Computed values

Task: estimate the r²SCAN result for Y6Mn2Ga [Immm].
Answer: V/N 27 Å^3/atom

Q: What does r²SCAN+U+rVV10 give for CdMnI4 [C2/m]?
A: The V/N is 35 Å^3/atom.

Task: estimate the r²SCAN+rVV10 result for C8H10N4O4S [P-1].
Answer: V/N 9 Å^3/atom

Task: estimate the r²SCAN result for Y5Pd2In4 [Pbam].
Answer: V/N 24 Å^3/atom

Task: estimate the r²SCAN result for KSn2(AsO4)3 [R-3c].
Answer: V/N 15 Å^3/atom

Q: What does r²SCAN give for Mg2Pt2Zn [Immm]?
A: The V/N is 17 Å^3/atom.

Task: estimate the r²SCAN result for LaRhSn [Pnma].
Answer: V/N 23 Å^3/atom

Q: What does r²SCAN give for SrAu4Bi [F-43m]?
A: The V/N is 22 Å^3/atom.

Q: What does r²SCAN+rVV10 give for Tl3Pr2TbS6 [C2/m]?
A: The V/N is 27 Å^3/atom.

Task: estimate the r²SCAN result for Fe3Ga2Si3 [P-1].
Answer: V/N 12 Å^3/atom

Q: What does r²SCAN+U give for Ba2V5O8(PO4)4 [Cm]?
A: The V/N is 14 Å^3/atom.

Task: estimate the r²SCAN+U result for CuCoTeO6 [Pc].
Answer: V/N 10 Å^3/atom

Task: estimate the r²SCAN+U+rVV10 result for ScVO2Cl2 [Pmm2].
Answer: V/N 17 Å^3/atom

Q: What does r²SCAN+rVV10 give for Cs3U3SnSe8 [R-3m]?
A: The V/N is 35 Å^3/atom.

Task: estimate the r²SCAN+rVV10 result for sodium hexahydroxogermanate (Na2Ge(OH)6) [R-3].
Answer: V/N 8 Å^3/atom

Q: What does r²SCAN give for Y2Ni5Zn12 [R-3m]?
A: The V/N is 14 Å^3/atom.

Task: estimate the r²SCAN result for V4Ga3Al [Pm].
Answer: V/N 14 Å^3/atom

Task: estimate the r²SCAN result for InGa2Sn4 [Cmmm].
Answer: V/N 25 Å^3/atom

Q: What does r²SCAN give for Co4Pt5 [I4/mmm]?
A: The V/N is 14 Å^3/atom.

Q: What does r²SCAN+rVV10 give for C14H8Br2 [C2/c]?
A: The V/N is 11 Å^3/atom.
When C14H8Br2 (C2/c) is measured, the volume is 11.50 Å³/atom (223 K, diffraction).

Q: What does r²SCAN give for Sc6AgC3 [P21/m]?
A: The V/N is 17 Å^3/atom.

Task: estimate the r²SCAN+rVV10 result for C14H11ErN2O11 [P-1].
Answer: V/N 10 Å^3/atom

Q: What does r²SCAN+rVV10 give for C14H11ClN2OS [P-1]?
A: The V/N is 10 Å^3/atom.

Q: What does r²SCAN give for Ta2NiB2 [Immm]?
A: The V/N is 11 Å^3/atom.